[vdW-DF3-opt1] BiSc4Se3 in Pmmm: calculated bandgap energy = 0.00 eV
[rVV10] C2Cl4N3P in Cmcm, pressure: 6 GPa: wavenumber of the lowest-lying optical phonon at the Brillouin zone centre (negative if imaginary) = 42.74 cm⁻¹
[MACE-MPA-0 (machine-learned potential)] PbMn2 in P-62m: formation energy from the elements = 0.51 eV atom⁻¹
[HSE] WN (tungsten mononitride) in P63/mmc: D(E) averaged from about 0.2 eV below to about 0.2 eV above E_F = 0.400 states/eV per atom
[SevenNet-0+D3(BJ) (machine-learned potential)] CdKCO3F in P-6m2: V/N = 14.2 Å^3/atom [observed: volume = 14.44 Å³/atom (293 K, diffraction)]
[r²SCAN] Cu2GeP2 in I-42d: reflectance at 589 nm = 47.30 %, 589 nm refractive index = 5.074, optical extinction coefficient at a wavelength of 589 nm = 1.273, 193 nm refractive index = 1.639, optical extinction coefficient at a wavelength of 193 nm = 2.397
[PBEsol+SOC] Rh3Fe in P63/mmc (remark: not the ground state): D(E) averaged from about 0.2 eV below to about 0.2 eV above E_F = 1.337 states/eV per atom, largest local magnetic moment (spin contribution) = 2.861 Bohr magnetons, largest single-atom μ_orb (magnitude) = 0.068 Bohr magnetons
[HSE] Li3NaK8As4 in Imm2: calculated bandgap energy = 0.92 eV
[WC] BaZrO3 in I4/mcm, +2.25% shear strain between [100] and [001]: E_strained − E_unstrained = 1.755 meV atom⁻¹, shearing stress = 1.836 GPa
[HSE06+D3] C10H8N6 in P21, pressure: 1.5 GPa: unit-cell edge length a = 5.402 Å, unit cell dimension b = 8.531 Å, c = 9.943 Å, crystallographic density D_x = 1.543 g/cm³, average nearest-neighbor distance = 1.160 Å, shortest H–neighbor distance in the first coordination shell = 1.073 Å [observed: C10H8N6 (P21): a = 5.541, b = 8.931, c = 10.292 Å (single crystal, 172 K, single-crystal X-ray diffraction, on the paper's own axes)]
[r²SCAN] In2PtPdZr2Mg2 in P-4m2: reflectance at 589 nm = 44.69 %, 589 nm refractive index = 2.643, optical extinction coefficient at a wavelength of 589 nm = 2.417, 193 nm refractive index = 1.561, optical extinction coefficient at a wavelength of 193 nm = 2.252
[SevenNet-0 (machine-learned potential)] SnHgCuAgTe4 in I-4, +1.5% uniaxial strain parallel to [100]: V/N = 33.0 Å^3/atom
[HLE16] Mo2SSe2Te in P3m1, under biaxial strain of +3% in the (0001) plane: calculated bandgap energy = 0.00 eV
[r2SCAN-L] rock-salt vanadium(III) nitride in Fm-3m: D(E) averaged from about 0.2 eV below to about 0.2 eV above E_F = 0.866 states/eV per atom, Fermi-surface average of v_F = 4.143 10⁵ m/s
[r2SCAN+rVV10] GeSi2C2 in R3m, in the SnSi2C2 lattice: D(E) averaged from about 0.2 eV below to about 0.2 eV above E_F = 0.111 states/eV per atom
[GGA-PBEsol] Al2Se3 (dialuminum triselenide) in I41md: Debye temperature derived from elastic moduli = 226.2 K
[LDA] Al2Rh3Ir3 in Pmmm: D(E) averaged from about 0.2 eV below to about 0.2 eV above E_F = 0.934 states/eV per atom
[HSE] HfPt2 in I4/mmm: formation energy from the elements = -1.20 eV atom⁻¹
[GGA-PBEsol] wurtzite mercury(II) sulfide: V/N = 25.5 Å^3/atom [observed: HgS (F-43m): volume = 25.05 Å³/atom (diffraction)]
[PET-OMat-S (machine-learned potential)] YAgAl in P63/mmc: wavenumber of the lowest-lying optical phonon at the Brillouin zone centre (negative if imaginary) = 42.27 cm⁻¹
[r2SCAN+rVV10] W2SnSe4Te2 in P3m1: V/N = 23.9 Å^3/atom
[PET-OMat-S (machine-learned potential)] HfSiC2 in P3m1: formation energy from the elements = -0.09 eV atom⁻¹
[GGA-PBEsol] SnSr2H8 in C2/m, under biaxial strain of -1% in the (001) plane: V/N = 14.0 Å^3/atom
[r2SCAN+SOC] ZrPo in P63/mmc, +0.5% uniaxial strain parallel to [1-100]: D(E) averaged from about 0.2 eV below to about 0.2 eV above E_F = 0.331 states/eV per atom
[r²SCAN] Ag2V in C2/m: crystallographic density D_x = 8.966 g/cm³, unit-cell edge length a = 4.994 Å, unit cell dimension b = 8.512 Å, c = 5.044 Å, lattice angle β of the conventional cell = 112.8 °, average nearest-neighbor distance at the 12-coordinate Ag site = 2.874 Å
[TM] BiY2Te in R-3m: calculated bandgap energy = 0.00 eV
[HSE] Pd2Se3 in R-3m (remark: doubtful: it includes the strain energy of another functional's geometry): formation energy from the elements = -0.25 eV atom⁻¹
[r²SCAN] Ta6PtAl in Pm-3, on the lattice of V6PtAl: bulk elastic modulus = 501 GPa
[HSE] YBO3 (yttrium orthoborate) in R-3c: onset of the high-absorption region (α ≥ 10/μm) = 8.027 eV, reflectance at 589 nm = 7.204 %, 589 nm refractive index = 1.734, optical extinction coefficient at a wavelength of 589 nm = 0.000, 193 nm refractive index = 1.962, optical extinction coefficient at a wavelength of 193 nm = 0.000
[EAM (force field)] Fe5Co2Ni in I4/mmm, -1% biaxial strain in the (001) plane: E_strained − E_unstrained = 0.922 meV atom⁻¹, average in-plane stress (tensile positive) = -1.266 GPa
[GGA-PBEsol] Hg3MgS2Se2 in R3m: formation energy from the elements = -0.46 eV atom⁻¹
[vdW-DF-cx] CdPb3S2Se2 in R3m, under biaxial strain of -2.25% in the (11-20) plane: hole effective mass m_h* harmonically averaged over directions = 0.243 m_0, E_strained − E_unstrained = 7.845 meV atom⁻¹, average in-plane stress (tensile positive) = -2.198 GPa